## AlYO3 in Pnma, orthorhombic
an optimally tuned hybrid with spin-orbit coupling results
calculated VBM–CBM gap: 8.45 eV

## Zn2BaP2 in Pnma, orthorhombic
r2SCAN results
wavenumber of the strongest IR band: 237 1/cm
band strength A of the most intense infrared absorption: 741 km/mol per formula unit
volume-normalised total infrared band strength: 23.36 km/mol per Å³
strongest IR peak intensity normalized to the sum of all IR intensities: 30 %
highest zone-centre vibrational wavenumber excluding the longitudinal-optical (LO) shift: 324 1/cm

## Li2VIO7 in P-1
r²SCAN+U results
density: 4.29 g/cm3
energy above the lowest-energy combination of other phases: 38 meV per atom

## ErRh2Si in R-3m
PBE results
formation energy per atom: -1.03 eV atom⁻¹

## CsAu3Te2 in P-3m1
HSEsol results
calculated VBM–CBM gap: 2.48 eV

## AuMgGd in P-62m, hexagonal
r²SCAN+rVV10 results
bulk modulus B: 76 GPa

## huntite-type TbFe3B4O12
a test of r²SCAN+U's magnetic order (no splitting calculated) results
mean altermagnetic spin-splitting energy calculated with the HSE06 hybrid functional: 0.000 eV

## TlF3 in Pnma
r2SCAN results
density: 8.66 g/cm3
energy above the lowest-energy combination of other phases: -223 meV per atom
cohesive energy per atom: 3.19 eV atom⁻¹
measured: density 8.65 g/cm³ (orthorhombic)

## Li4PtHgGe2 in R3m
r2SCAN results
bulk modulus B: 68 GPa

## U3P3S in R3c, rhombohedral
PBE results
calculated VBM–CBM gap: 0.00 eV

## SnLi2F6 in C2/m, monoclinic
PBE results
magnetic moment per atom: 0.00 μ_B/atom

## InLi2 in Cmcm, orthorhombic
r2SCAN results
atomic volume: 18.6 Å3/atom

## Ir2NbHfSi2 in P21/m, monoclinic
r2SCAN results
density: 12.92 g/cm3
energy above the lowest-energy combination of other phases: -2 meV per atom
cohesive energy per atom: 7.11 eV atom⁻¹
density of states at the Fermi energy: 0.47 per eV per atom

## Au3CsS2 in Cmcm, orthorhombic
r²SCAN+rVV10 results
formation energy per atom: -0.48 eV atom⁻¹

## alpha-V2Cu3O8
r2SCAN results
atomic volume: 11.9 Å3/atom
measured: volume 11.98 Å³/atom (diffraction)

## AlLiCl4 in P21/c, monoclinic
r²SCAN+rVV10 results
formation energy per atom: -1.96 eV atom⁻¹

## Bi2CoY6 in P-62m, hexagonal
r2SCAN results
magnitude of ΔV per incorporated F atom: 6.6 Å3

## Ti8Co16Ga3Ge4C2 in I4/mmm
r2SCAN results
formation energy per atom: -0.40 eV atom⁻¹

## Al3CuMn4 in I4/mmm, tetragonal
r2SCAN results
formation energy per atom: -0.21 eV atom⁻¹

## Sn2PdNa2 in I41/a, tetragonal
r2SCAN results
formation energy per atom: -0.29 eV atom⁻¹

## Tl2HgSnS4 in I-42m
DD-RSH-CAM with spin-orbit coupling results
calculated VBM–CBM gap: 1.43 eV

## LiCuMnSe2 in P2/m
r2SCAN results
density: 5.02 g/cm3
energy above the lowest-energy combination of other phases: 11 meV per atom
cohesive energy per atom: 3.59 eV atom⁻¹

## Rb3Pt2Sc3S10 in Cm, start: r²SCAN
G0W0@r²SCAN results
minimum direct G0W0 band gap (r2SCAN starting point): 2.73 eV
energy of the minimum direct gap above E_g in r²SCAN-based G₀W₀: 0.04 eV

## Li2GeN2 in P21/c, monoclinic
r²SCAN+rVV10 results
formation energy per atom: -0.58 eV atom⁻¹

## AuLu2KO4 in P-3m1, trigonal
DD-r²SCANH with spin-orbit coupling results
calculated VBM–CBM gap: 4.18 eV

## NaAcPd2 in Fm-3m
r2SCAN results
magnetic moment per atom: 0.00 μ_B/atom

## VMg2B6 in P6/mmm, hexagonal
PBE results
density: 3.44 g/cm3
energy above the lowest-energy combination of other phases: 20 meV per atom
cohesive energy per atom: 5.41 eV atom⁻¹
density of states at the Fermi energy: 0.27 per eV per atom

## IrOs2Ti3 in P-3m1, trigonal
r2SCAN results
magnetic moment per atom: 0.00 μ_B/atom

## Be2Gd in Fd-3m, cubic
r²SCAN+rVV10 results
bulk modulus B: 71 GPa

## CoScO2F in Pnma
the learned potential PET-OMATPES, at its own relaxed structure and not DFT's results
equilibrium volume predicted by a machine-learned interatomic potential: 11.14 Å3/atom
MLFF-predicted E_form after MLFF relaxation: -2.751 eV atom⁻¹
ML-potential decomposition energy (negative if stable, all structures relaxed with the same potential): 151 meV per atom

## TiCsCl3 in P63/mmc, hexagonal
r²SCAN+U+rVV10 results
formation energy per atom: -2.11 eV atom⁻¹
measured: formation enthalpy -245.7 kcal/mol

## Fe2O3 in C2/c, monoclinic
r²SCAN+U results
formation energy per atom: -1.62 eV atom⁻¹
measured: Fe2O3 (R-3c): formation enthalpy -824.2 kJ/mol